- monoclinic Al$_{2}$Cu$_{3}$Ag$_{2}$ [C2/m], -2% axial strain in the [001] direction: vdW-DF cell volume per atom 15.3 A^3/atom
- tetragonal ordered Ta$_{0.25}$Nb$_{0.75}$ [P4/nmm]: DFT (LDA) cell volume per atom 17.2 A^3/atom
- monoclinic In$_{3}$AuBa$_{2}$ [Cm], at p = 4 GPa: PET-OMat-S (machine-learned potential) cell volume per atom 29.0 A^3/atom
- orthorhombic indium orthoniobate (InNbO$_{4}$) [Cmmm]: DFT-PBEsol cell volume per atom 12.3 A^3/atom [experiment: InNbO4 (P2/c): volume 11.96 Å³/atom (diffraction)]
- orthorhombic TaRb$_{3}$S$_{2}$Se$_{2}$ [Fmm2]: PET-OMAD-S (machine-learned potential) cell volume per atom 33.5 A^3/atom
- tetragonal ordered Mg$_{0.5}$Zn$_{0.5}$O [P$\bar{4}$m2], at p = 15 GPa: DFT-PBEsol cell volume per atom 10.1 A^3/atom
- Zr3ZnC [Pm-3m]: r²SCAN-L cell volume per atom 18.3 A^3/atom
- MgTe [F-43m], +1% uniaxial strain along [001]: DFT (LDA) cell volume per atom 33.1 A^3/atom [experiment: unstrained MgTe (P63mc): volume 33.00 Å³/atom (diffraction)]
- L12 Pt$_{3}$Fe, -1.5% axial strain in the [110] direction: DFT-PBEsol (remark: not the ground state) cell volume per atom 14.3 A^3/atom [experiment: unstrained Pt3Fe (Pm-3m): volume 14.42 Å³/atom (diffraction)]
- tetragonal ZnPdRhGe [P4mm]: r²SCAN+D3(BJ)-ATM cell volume per atom 14.0 A^3/atom
- Ba2NaO3 [Immm]: MACE-MPA-0 (machine-learned potential) cell volume per atom 19.2 A^3/atom
- rhombohedral Al$_{2}$In$_{3}$P$_{4}$As [R3m]: GFN1-xTB (tight binding) cell volume per atom 24.4 A^3/atom
- monoclinic Ag$_{5}$Ir$_{2}$ [C2/m]: r²SCAN+SOC cell volume per atom 16.5 A^3/atom
- monoclinic BeCdGeS2O2 [C2]: DFT-PBEsol cell volume per atom 15.7 A^3/atom
- tetragonal ordered Hg$_{0.5}$Zn$_{0.5}$Te [P$\bar{4}$m2], (001) in-plane biaxial strain of +3%: Stillinger-Weber (force field) cell volume per atom 31.7 A^3/atom
- triclinic silicon(IV) oxide (SiO$_{2}$) [P1]: vdW-DF-cx cell volume per atom 16.8 A^3/atom [experiment: volume 14.74 Å³/atom (diffraction)]
- trigonal Al$_{7}$Ag$_{2}$ [P$\bar{3}$1m]: DFT-r2SCAN cell volume per atom 16.3 A^3/atom
- cubic dicopper antimonide (Cu$_{2}$Sb) [Fm$\bar{3}$m]: DFT-PBEsol cell volume per atom 17.8 A^3/atom [experiment: Cu2Sb (P4/nmm): volume 16.28 Å³/atom (diffraction)]
- MgScIrSi [F-43m]: DFT-PBEsol cell volume per atom 15.2 A^3/atom
- monoclinic Mg$_{6}$TeS$_{5}$ [Pm]: DFT-r2SCAN cell volume per atom 24.3 A^3/atom
- orthorhombic Pd$_{2}$AuAgSr$_{2}$Si$_{4}$ [C222]: DFT-PBEsol cell volume per atom 18.7 A^3/atom
- tetragonal HgMgC$_{4}$N$_{4}$S$_{4}$ [I$\bar{4}$]: DFT-r2SCAN (remark: doubtful: two programs disagree under PBEsol) cell volume per atom 20.4 A^3/atom
- tetragonal CaCs$_{2}$Cl$_{4}$ [I4/mmm]: DFT-r2SCAN cell volume per atom 35.8 A^3/atom
- YPd2Cd [P63/mmc], at 9 GPa: DFT-r2SCAN cell volume per atom 18.6 A^3/atom